DFT results

CuLaC (#12) by DFT-r2SCAN => mean Bader charge (La) 1.63 e, mean Bader charge (Cu) -0.60 e, mean Bader charge (C) -1.03 e
Rb4KAg3F12 (I4/mmm) by DFT-r2SCAN => mean electron mass 1.30 electron masses
Mg4P6N12Se (I-43m) by DFT-r2SCAN => bulk over shear modulus 1.99, longitudinal sound speed 9.15 km/s, transverse sound speed 5.02 km/s, mean sound speed 5.60 km/s, Debye temperature 716 K, minimum lattice thermal conductivity 2.0 W/(m K)
CaLu2O4 (Fd-3m) by DFT-r2SCAN => mean Bader charge (Ca) 1.59 e, mean Bader charge (Lu) 2.16 e, mean Bader charge (O) -1.48 e
SrLaGa (Pnma) by DFT-r2SCAN => nearest neighbours (La–Ga) 3.10 Å, nearest neighbours (Sr–Ga) 3.34 Å
ordered In<sub>0.1875</sub>Ga<sub>0.8125</sub> (#25) by DFT-r2SCAN => states at the Fermi level per eV per atom of its element (In 5s) 0.11, states at the Fermi level per eV per atom of its element (In 5p) 0.23, states at the Fermi level per eV per atom of its element (Ga 4s) 0.091, states at the Fermi level per eV per atom of its element (Ga 4p) 0.28
Sr4Th3PuN8 (R-3m) by r²SCAN shifted to the HSE06 gap => refractive index at 589 nm (across c) 2.91, refractive index at 589 nm (along c) 2.68
MnBa<sub>3</sub>S<sub>5</sub> (#140) by r²SCAN+rVV10 => shear modulus 24.6 GPa, Young's modulus 62.4 GPa, Poisson ratio 0.27, density 4.34 g/cm³, hydrostatic bulk modulus 44.4 GPa, universal anisotropy index 0.20
Ca3GeBr2 (Immm) by r²SCAN+rVV10 shifted to the HSE06 gap => refractive index at long wavelengths 2.80, electronic permittivity 7.82, refractive index at 589 nm 3.05, birefringence at long wavelengths 0.336, birefringence at 589 nm 0.647, onset of direct absorption at 1 per μm 0.79 eV
rhombohedral TaBiBa<sub>2</sub>O<sub>6</sub> by DFT-HSE06 => computed band gap 3.62 eV [observed: TaBiBa2O6 (R-3): band gap = 3.2 eV (film, 40 nm, optical absorption)]
SrZnSb (C2/m) by r²SCAN+rVV10 => mean electron mass 0.40 electron masses
Sn<sub>6</sub>Ti<sub>10</sub>B (#162) by DFT-r2SCAN => net moment 0.00 μB per atom
C<sub>6</sub>H<sub>3</sub>ClF<sub>5</sub>N (#2) by r²SCAN+rVV10 shifted to the HSE06 gap => refractive index at 589 nm (at 34° from b) 1.46, refractive index at 589 nm (at 46° from a) 1.75, refractive index at 589 nm (at 32° from c) 1.77
MnGaIBr4 (P-1) by r²SCAN+U+rVV10 => energy of formation -0.96 eV per atom
PdCo<sub>2</sub>Ta<sub>2</sub> (#127) by DFT-r2SCAN => sizes of spin moments (with spin-orbit coupling, Co) 0.56 μB
elpasolite InNaK<sub>2</sub>F<sub>6</sub> by DFT-r2SCAN => bulk modulus 46 GPa
YPSe<sub>2</sub>S<sub>2</sub> (#2) by r²SCAN+rVV10 => elastic constant (C45) 0.0 GPa, elastic constant (C46) -2.7 GPa, elastic constant (C56) 3.1 GPa
Zn<sub>2</sub>Cu<sub>8</sub>Ti (#12) by DFT-r2SCAN => energy of formation -0.06 eV per atom
InRu<sub>6</sub>Hf<sub>5</sub> (#71) by DFT-r2SCAN => volume 16.7 Å³ per atom
NiCu8Au2 (C2/m) by DFT-r2SCAN => nearest neighbours (Cu–Cu) 2.47 Å, nearest neighbours (Ni–Cu) 2.48 Å, nearest neighbours (Cu–Au) 2.58 Å
PtTm<sub>2</sub> (#62) by DFT-r2SCAN => nearest neighbours (Tm–Pt) 2.77 Å
ZnAu<sub>2</sub>RhBa<sub>8</sub> (#10) by DFT-r2SCAN => states at Fermi level with spin-orbit coupling 0.67 per eV per atom
CsZnNpTe3 (Cmcm) by r²SCAN+rVV10 => computed band gap 0.83 eV
RhY<sub>2</sub>La (#63) by DFT-r2SCAN => resistivity times mean free path along worst axis 31.3 ×10⁻¹⁶ Ω m², spin polarisation of current -15 %
Sn<sub>2</sub>Au<sub>2</sub>ScY (#6) by DFT-r2SCAN => energy above hull 10 meV/atom, cohesive energy 4.48 eV/atom, density 8.90 g/cm³, formation energy with spin-orbit coupling -0.926 eV/atom
Ga<sub>2</sub>ZnAuY (#119) by DFT-r2SCAN => mean Bader basin volume (Y) 16.7 Å³, mean Bader basin volume (Au) 24.5 Å³, mean Bader basin volume (Zn) 15.6 Å³, mean Bader basin volume (Ga) 18.3 Å³
C2H5Cl (P21/c) by r²SCAN+rVV10 => mean electron mass 3.30 electron masses
Ca2BiO2(AsO4) (Cmc21) by r²SCAN shifted to the HSE06 gap => refractive index at long wavelengths 1.90, electronic permittivity 3.60, refractive index at 589 nm 1.94, birefringence at long wavelengths 0.084, birefringence at 589 nm 0.092, Abbe number 33
SnGaCl<sub>3</sub> (#148) by r²SCAN+rVV10 => mean Bader charge (Ga) 0.74 e, mean Bader charge (Sn) 1.31 e, mean Bader charge (Cl) -0.68 e
LiVO(PO<sub>4</sub>)·2H<sub>2</sub>O (#64) by r²SCAN+U => net moment 0.07 μB per atom
BiSn<sub>2</sub>In (#122) by r²SCAN+rVV10 => field gradient Vzz (In) -0.94 ×10²¹ V/m², field gradient's asymmetry (In) 0.00, quadrupole coupling size (In) 17.6 MHz, highest NQR line (In) 2.94 MHz, field gradient Vzz (Sn) -22.6 ×10²¹ V/m², field gradient's asymmetry (Sn) 0.59
FrKCl<sub>2</sub>O<sub>8</sub> (#166) by DFT-HSE06 => computed least direct gap 7.68 eV, computed band gap with spin-orbit coupling 7.67 eV, computed least direct gap with spin-orbit coupling 7.67 eV